Ba1 Mg1 O8 S2 (R-3, No. 148) was studied in PBEsol, where its static relative permittivity equals 8.
monoclinic hafnium oxide (P = 4 GPa) was studied in r2SCAN (remark: without LO-TO splitting), where its ω_max(Γ) equals 779 cm-1. In experiments on HfO2 (monoclinic, P21/c) at ambient pressure, the highest zone-centre phonon is 774 cm⁻¹ (highest Raman-active mode, Raman spectroscopy).
Al3 Mo2 (C2/m, No. 12) was studied in optB86b-vdW, where its formation energy from the elements equals -0.2 eV per atom.
Ca1 Cd1 S4 Zn2 (Amm2, No. 38) was studied in vdW-DF2, where its formation energy from the elements equals -1.2 eV per atom.
Ba2 Na1 Sr1 (Cmmm, No. 65) (lattice fixed to that of Ba₂SrCa) was studied in HSE06, where its density of states within about 0.2 eV of the Fermi energy equals 1.067 states/eV per atom.
Within PET-OMat-S (machine-learned potential), Al2 Pt1 Sr1 (R-3m, No. 166) is found to have an average volume per atom of 23 A^3/atom.
Within rVV10, Ag1 Au1 Br2 Cl2 (P-1, No. 2) (remark: doubtful: the gap is so narrow that the bands may be inverted) is found to have a reciprocal of the direction-averaged inverse hole effective mass of 1.099 m_0.
carbon dioxide (C2, No. 5) was studied in N12 (remark: doubtful: it includes the strain energy of another functional's geometry), where its formation energy from the elements equals -0.9 eV per atom.
Within r2SCAN, ordered Mg₀.₂₅Zn₀.₂₅Hg₀.₅O (P-1, No. 2) is found to have a m_e* of 0.48 m_0.
TiAl3-type VPt₃ (under uniaxial strain of +1.5% in the [110] direction) was studied in optB88-vdW, where its magnetization M equals 0.1 μ_B/atom. When unstrained VPt3 (I4/mmm) is measured, the saturation moment per atom is 0.025 μB (4.2 K, high-field magnetization to 150 kOe).
Within CAM-B3LYP, Ag1 Au1 O4 Sr2 (C2/m, No. 12) is found to have a Debye temperature derived from elastic moduli of 303.4 K.
Cl1 F3 Li2 Pd1 (Amm2, No. 38) was studied in PET-MAD-S 1.6 (machine-learned potential) (remark: without LO-TO splitting), where its ω_max(Γ) equals 508 cm-1.
Within r2SCAN, Br4 In1 Rb1 Tl2 (P2/m, No. 10) is found to have a mean electronic dielectric constant ε_∞ of 4.087 and an isotropically averaged refractive index n(λ → ∞) of 2.022.
In4GaAlP6 (P3m1) was studied in r2SCAN (remark: doubtful: two programs disagree under PBEsol), where its formation energy from the elements equals -0.4 eV per atom.
SrZnC2O6 (R-3) was studied in WC, where its calculated VBM–CBM gap equals 4.0 eV.
Within LDA, Ag2 Cd1 S3 Si1 Te1 (Cm, No. 8) is found to have a m_e* of 0.13 m_0.
Ga4 Mn1 Re3 Si4 (I4mm, No. 107) (under uniaxial strain of +3% in the [110] direction) was studied in PET-MAD-S 1.6 (machine-learned potential), where its total energy per atom referenced to zero strain equals 10.31 meV/atom and its uniaxial normal stress (compression negative) equals 8.325 GPa.
Within r2SCAN, ordered CdSe₀.₅Te₀.₅ (R3m, No. 160) is found to have a lowest zone-center optical phonon frequency (negative if imaginary) of 24.26 cm-1.
Within HSE06, MAX-phase Mo₂GaC (under uniaxial strain of +2% in the [1-100] direction) is found to have a lowest zone-center optical phonon frequency (negative if imaginary) of 83.47 cm-1.
Within r2SCAN, Ag1 In1 O4 Zn2 (I-42m, No. 121) (under uniaxial strain of -3% in the [110] direction, other dimensions fixed) (remark: doubtful: the gap is so narrow that the bands may be crossed or inverted) is found to have a calculated VBM–CBM gap of 0.1 eV.
ordered Hf₀.₅Zr₀.₅S₁.₅Te₀.₅ (P3m1, No. 156) (+1.5% equibiaxial strain in (0001)) was studied in HSE06+D3(BJ), where its calculated VBM–CBM gap equals 0.0 eV.
Within rVV10+SOC, ZrHf2S2Se4 (C2) is found to have a calculated VBM–CBM gap of 0.4 eV.
Within PBEsol, ordered Ga₀.₅Al₀.₅N (I-42d, No. 122) (-1.5% equibiaxial strain in (001)) is found to have an average volume per atom of 11 A^3/atom.
Cu2AlGaI8 (C2) was studied in PBEsol, where its mean electronic dielectric constant ε_∞ equals 4.989 and its isotropically averaged refractive index n(λ → ∞) equals 2.234.